{"formula": "Ba2BeBi2", "sg": "Ibam", "xc": "r²SCAN+rVV10", "volume [Å³/atom]": 35.5}
{"formula": "ordered GeTe0.5Se0.5", "sg": "Pm", "xc": "r²SCAN+D4", "volume [Å³/atom]": 26.1}
{"formula": "(01-11) Pd2Ga3 surface", "sg": "P-3m1", "xc": "RPBE", "energy of CH4's fragments side by side in RPBE [eV]": 1.08}
{"formula": "matlockite-type BiOBr", "xc": "r²SCAN with spin-orbit coupling", "spin splitting at the valence edge in r2SCAN [meV]": 0.000, "Rashba coefficient of the valence edge in r2SCAN [eV Å]": 0.00, "spin splitting at the conduction edge in r2SCAN [meV]": 0.000, "Rashba coefficient of the conduction edge in r2SCAN [eV Å]": 0.00, "valley splitting of the valence edge in r2SCAN [meV]": 0.000}
{"formula": "YAgSn2", "sg": "P4/mmm", "xc": "DFT (r2SCAN)", "magnetic moment [μB/atom]": 0.00}
{"formula": "PbSb2O6-type CaSb2O6", "sg": "P-31m", "xc": "r²SCAN, with faces that a learned potential relaxed and DFT didn't", "formation energy of a 5 nm particle, from slabs that a learned potential relaxed and DFT didn't [eV per atom]": -1.936}
{"formula": "Tb2ThAl6", "sg": "P-3m1", "xc": "DFT (r2SCAN)", "volume [Å³/atom]": 20.7}
{"formula": "NiAs-type IrSb", "xc": "DFT-PBE", "magnetic moment [μB/atom]": 0.00}
{"formula": "Ge, doped with 10^19.4 cm⁻³ Ga, grown at 900 °C", "xc": "VASP (PBEsol with hybrid band edges)", "log10 of the holes per cm³": 19.40, "log10 of the solubility per cm³": 20.67, "supersaturation [eV]": -0.760}
{"formula": "KBrO3", "sg": "P213", "xc": "DFT (r2SCAN)", "magnetic moment [μB/atom]": 0.00}
{"formula": "Pd on Pd(100) at −2% strain, at 505 K and 0.5 ML/s", "xc": "VASP (PBE)", "terrace barrier [eV]": 0.698, "log10 of the islands per cm²": 12.23, "seed left bare at 1 ML [%]": 23.9, "atoms swapped into the seed [%]": 0.0}
{"formula": "YCu3As2", "sg": "P-3m1", "xc": "DFT (r2SCAN)", "formation energy [eV/atom]": -0.56}
{"formula": "complex of 3-fold coordinated N with neighboring Sn and Nb in HfO2 for Δμ(O) = −3 eV", "xc": "VASP (PBEsol, Makov-Payne)", "depth of the first electron [eV]": 0.604, "optical depth of the first electron [eV]": 1.22, "correlation energy U [eV]": -0.00346}
{"formula": "Li2B3N3Te", "sg": "P321", "xc": "r²SCAN+rVV10", "volume [Å³/atom]": 14.1}
{"formula": "Ni5S8", "sg": "F-43m", "xc": "DFT-PBE", "magnetic moment [μB/atom]": 0.00}
{"formula": "LaCu4Al", "sg": "Cmmm", "xc": "BEEF-vdW", "density [g/cm³]": 6.83, "states at Fermi level [per eV per atom]": 0.49}
{"formula": "CdCl2", "sg": "Pnnm", "case": "(110) surface, against: Si", "xc": "band alignment (HSE06, as a correction to r²SCAN+rVV10)", "barrier for electrons from silicon by HSE06 [eV]": -0.51, "barrier for holes from silicon by HSE06 [eV]": 3.47, "limiting barrier from silicon by HSE06 [eV]": -0.51}
{"formula": "BN: monolayer hexagonal BN with 1 C and 1 O added, and 3 B removed, structure 478b2c", "xc": "DFT (r2SCAN)", "energy from the start [eV]": -10.19}
{"formula": "Y3Si5 on Si, La first, 3/3 Ga in plane 1, doped to 3 × 10²⁰ cm⁻³", "xc": "VASP (PBE)", "electron barrier [eV]": 0.287, "Fermi level's depth in the slab's own bands [eV]": 0.00, "log10 of the n-type contact resistivity [Ω cm²]": -9.14, "log10 of the p-type contact resistivity [Ω cm²]": -8.85}
{"formula": "Tl3SbO3", "sg": "P213", "xc": "hybrid DFT (HSE06)", "computed least direct gap [eV]": 2.36}
{"formula": "SrHF", "sg": "P4/nmm", "xc": "DFT (r2SCAN)", "depth of the self-trapped hole's level [eV]": 3.54, "hole self-trapping energy [eV]": 0.54}
{"formula": "SmNbO4", "sg": "C2/c", "xc": "DFT (r2SCAN)", "remark": "4f moments left out", "magnetic moment [μB/atom]": 0.00}
{"formula": "NaBaI3", "sg": "R-3", "xc": "an estimate of Eu²⁺'s light (r²SCAN+U ΔSCF and a learned potential's force constants)", "estimated Stokes shift of Eu²⁺ [eV]": 0.19, "estimated width of Eu²⁺'s emission band at 300 K [meV]": 165}
{"formula": "W3ReB4", "sg": "Imm2", "xc": "DFT (r2SCAN)", "density [g/cm³]": 15.81, "energy above competing phases [meV/atom]": 83, "cohesive energy [eV/atom]": 7.32, "states at Fermi level [per eV per atom]": 0.37}
{"formula": "ThHf3Sb", "sg": "Cmcm", "xc": "r²SCAN+rVV10", "volume [Å³/atom]": 25.5}
{"formula": "InGaTeO6", "sg": "P312", "xc": "DFT (r2SCAN)", "formation energy [eV/atom]": -1.61}
{"formula": "CuSe", "sg": "P-3m1", "xc": "r²SCAN+rVV10", "magnetic moment [μB/atom]": 0.00}
{"formula": "Re3Ge3As4", "sg": "Im-3m", "xc": "DFT (r2SCAN)", "magnetic moment [μB/atom]": 0.00}
{"formula": "Ga3InAs4 on GaAs at +0% strain, cation first", "xc": "HSE06 with PBE spin-orbit shift and PBE potential alignment", "remark": "positive if it keeps its carrier in the second material", "conduction band offset [eV]": -0.245}
{"formula": "PbHfO3", "sg": "Pbam", "xc": "DFT (r2SCAN)", "binding energy of a hydrogen-like donor [meV]": 0.900, "orbital radius of a hydrogen-like donor [Å]": 92.2, "static permittivity that screens a point charge": 89.6}
{"formula": "SrIr2", "sg": "Fd-3m", "case": "(111) surface", "xc": "DFT-PBE", "work function [eV]": 2.40}
{"formula": "TmCu4Ag", "sg": "F-43m", "xc": "DFT (r2SCAN)", "volume [Å³/atom]": 14.5}